DFT results

With HSE06, we obtain for Sr4SbI5 [C2/m] a theoretical minimum direct energy gap of 2.20 eV. With r2SCAN, we obtain for ScLiSeS [P3m1] a theoretical minimum direct energy gap of 2.53 eV. With r2SCAN, we obtain for chalcopyrite ZnSiAs2 [I-42d] a theoretical minimum direct energy gap of 1.43 eV. Experimentally, ZnSiAs2 (I-42d) has a smallest direct gap of 2.12 eV (chalcopyrite, 300 K, A transition, pseudodirect material). With HSE06, we obtain for Ba5SrO6 [C2/m] a theoretical minimum direct energy gap of 3.46 eV, a mass density of 5.88 g/cm^3 and an energy relative to competing phases of 12 meV per atom. With HSE06, we obtain for MnLaSbO6 [P312] a theoretical minimum direct energy gap of 4.05 eV. Calculations on Al2MgGeN4 [Pmn2_1] with r2SCAN yield a theoretical minimum direct energy gap of 4.07 eV. With HSE06+D3, we obtain for CdZn3S4 [I-42m] a theoretical minimum direct energy gap of 3.04 eV, a mass density of 4.44 g/cm^3 and an energy relative to competing phases of 9 meV per atom. Measurements on Cd0.25Zn0.75S (alloy, P63mc) find a band gap of 3.2 eV (film, optical absorption). With HSE06, we obtain for MoOF3 [P21/c] a theoretical minimum direct energy gap of 3.33 eV and a theoretical E_g^SOC of 3.28 eV. With HSE06, we obtain for BaSb2B2O7 [R32] a theoretical minimum direct energy gap of 4.15 eV and a theoretical E_g^SOC of 3.58 eV. Calculations on UCr2O6 [P-31m] with r2SCAN+U yield a theoretical minimum direct energy gap of 1.22 eV and a theoretical E_g^SOC of 1.05 eV. Calculations on CaCoN [P42/mmc] with r2SCAN yield a theoretical minimum direct energy gap of 0.19 eV. With HSE06, we obtain for Mg2HgTe3 [Cc] a theoretical minimum direct energy gap of 2.02 eV, a mass density of 5.10 g/cm^3 and an energy relative to competing phases of 9 meV per atom. With r2SCAN+U, we obtain for natisite-type TiLi2GeO5 a theoretical minimum direct energy gap of 4.52 eV. With HSE06, we obtain for NaAsTe2 [R-3m] a theoretical minimum direct energy gap of 1.54 eV. With HSE06, we obtain for AuZnRbS2 [Cmme] a theoretical minimum direct energy gap of 2.77 eV. With r2SCANh, we obtain for Nb2SrO6 [Pnma] a theoretical minimum direct energy gap of 4.29 eV, a theoretical E_g^SOC of 4.28 eV, a mass density of 5.20 g/cm^3 and an energy relative to competing phases of -31 meV per atom. In experiments on Nb2SrO6 (P21/c), the band gap is 4.18 eV (powder, UV-vis diffuse reflectance absorption edge). In experiments on Nb2SrO6 (monoclinic, P21/c), the density is 5.11 g/cm³ (298 K). Calculations on WTaAgO6 [R3] with HSE06 yield a theoretical minimum direct energy gap of 3.01 eV. With HSE06, we obtain for Sn2La2O7 [Fd-3m] a theoretical minimum direct energy gap of 4.48 eV, a mass density of 6.80 g/cm^3 and an energy relative to competing phases of -112 meV per atom. Experiment gives Sn2La2O7 (Fd-3m) a band gap of 4.5 eV (pyrochlore). With HSE06, we obtain for AlHg2AgS4 [I-42m] a theoretical minimum direct energy gap of 1.57 eV. Calculations on SnNa2S2 [Pbcn] with HSE06 yield a theoretical minimum direct energy gap of 2.89 eV and a theoretical E_g^SOC of 2.89 eV. Calculations on orthorhombic perovskite NbKO3 with r2SCAN yield a theoretical minimum direct energy gap of 3.40 eV. With HSE06, we obtain for LuTa7O19 [P-6c2] a theoretical minimum direct energy gap of 4.87 eV. With HSE06, we obtain for Sr12Al14O33 [P1] a theoretical minimum direct energy gap of 4.08 eV, a mass density of 3.46 g/cm^3 and an energy relative to competing phases of 5 meV per atom. Calculations on Ca3Ta6O11 [P-3m1] with HSE06 yield a theoretical minimum direct energy gap of 1.80 eV. With HSE06, we obtain for Y7LaO12 [C2/c] a theoretical minimum direct energy gap of 5.64 eV, a mass density of 5.20 g/cm^3 and an energy relative to competing phases of 13 meV per atom. Calculations on MgMnCr4O8 [F-43m] with r2SCAN+U yield a theoretical minimum direct energy gap of 3.13 eV. With HSE06, we obtain for Al4GeO8 [C2/m] a theoretical minimum direct energy gap of 6.01 eV and a theoretical E_g^SOC of 5.95 eV. Calculations on Cu2SiSe2S [Cmc21] with HSE06 yield a theoretical minimum direct energy gap of 2.20 eV, a theoretical E_g^SOC of 1.93 eV, a mass density of 4.81 g/cm^3 and an energy relative to competing phases of 22 meV per atom. Calculations on MnMgTe2 [I-42d] with HSE06 yield a theoretical minimum direct energy gap of 3.31 eV. Calculations on ZnRaOS [Cmcm] with HSE06 yield a theoretical minimum direct energy gap of 3.27 eV, a theoretical E_g^SOC of 3.24 eV, a mass density of 6.80 g/cm^3 and an energy relative to competing phases of 3 meV per atom. With HSE06, we obtain for InY3O6 [R-3] a theoretical minimum direct energy gap of 5.39 eV, a theoretical E_g^SOC of 5.21 eV, a mass density of 5.51 g/cm^3 and an energy relative to competing phases of 8 meV per atom. In the lab, Y1.5In0.5O3 (alloy, Ia-3) shows a band gap of 4.7 eV (film, UV-vis transmission). Calculations on AlZn2CuSe4 [I-4] with HSE06 yield a theoretical minimum direct energy gap of 2.20 eV.